LDA run on ordered HgS0.2Te0.8 (R3m, No. 160), at the lattice parameters of Cd5STe4 (remark: doubtful) finished: density of states within about 0.2 eV of the Fermi level = 0.055 states/eV per atom
PBE run on rock-salt sodium bromide, under an applied pressure of 6 GPa finished: static dielectric constant = 5.0; vs expt.: NaBr (Fm-3m) at ambient pressure: static permittivity = 6.28 (tabulated)
PBE run on GdCuSn (P6_3mc, No. 186), uniaxially strained by +2% along [1-100], zero transverse strain finished: mean distance to the nearest neighbour = 2.817 Å, shortest distance from Cu to its first shell of neighbours = 2.733 Å, longest distance from Cu to its first shell of neighbours = 3.058 Å
rigid-ion Morse (force field) run on MgZnO2 (R3m), +1% biaxial strain in the (0001) plane finished: volume = 12.0 Å³ per atom
PBE run on lanthanum copper oxysulfide (P4/nmm, No. 129) finished: formation energy = -2.04 eV per atom
MACE-MPA-0 (machine-learned potential) run on CsSe2O6 (Fd-3m, No. 227) (remark: without LO-TO splitting) finished: highest zone-center phonon = 480 cm⁻¹
PBEsol run on Hg5S2Se2Te (I-4m2), Imm2 order with 57% unlike pairs finished: energy relative to the Imm2 order with 29% unlike pairs = -1.222 meV/atom
PET-MAD-S 1.6 (machine-learned potential) run on tetragonal molybdenum disilicide finished: lowest optical phonon at the zone centre (negative if imaginary) = 270.2 cm⁻¹
PBE run on In2GaAlO6 (R3) finished: volume = 11.4 Å³ per atom
SevenNet-0 (machine-learned potential) run on YAgF4 (R-3m, No. 166) (remark: without LO-TO splitting) finished: highest zone-center phonon = 410 cm⁻¹
rVV10 run on gallium(III) nitride (Fmm2, No. 42), under an applied pressure of 1.5 GPa finished: volume = 13.6 Å³ per atom; vs expt.: GaN (P63mc) at ambient pressure: volume = 11.52 Å³/atom (diffraction)
PBEsol run on InGaAl2P4 (R3m), -3% biaxial strain in the (0001) plane finished: theoretical band gap = 0.72 eV